Formula & Symmetry & observed & Theory & Average volume per atom [Å3/atom] \\
\hline
LiBiF4 & I41/a & volume 13.25 Å³/atom (diffraction) & DFT (r2SCAN) & 13.0 \\
YAgF$_4$ & P4/mmm & - & DFT (r2SCAN) & 14.2 \\
SrCa$_6$O(PO$_4$)$_4$ & R-3m & - & DFT (r2SCAN) & 12.8 \\
Sc$_6$As$_5$S & C2/m & - & DFT (r2SCAN) & 20.1 \\
CrMoSe$_2$S$_2$ & P-6m2 & - & r2SCAN+rVV10 & 19.0 \\
fluorite neptunia & - & volume 13.37 Å³/atom (diffraction) & DFT (r2SCAN) & 13.3 \\
Sr2FeSbO6 & I4/m & - & r2SCAN+U & 12.5 \\
Cs2SnI4Br2 & C2/m & - & r2SCAN+rVV10 & 40.8 \\
Sn(PO$_4$)F & Pnma & - & DFT (r2SCAN) & 12.8 \\
CePt$_3$Al$_2$ & P6/mmm & volume 17.75 Å³/atom (diffraction) & DFT (r2SCAN) & 18.0 \\
monostrontium ruthenate & R-3c & SrRuO3 (Pnma): volume 12.08 Å³/atom (diffraction) & DFT (r2SCAN) & 12.1 \\
CaLaCuSe3 & Cmcm & - & r2SCAN+rVV10 & 24.8 \\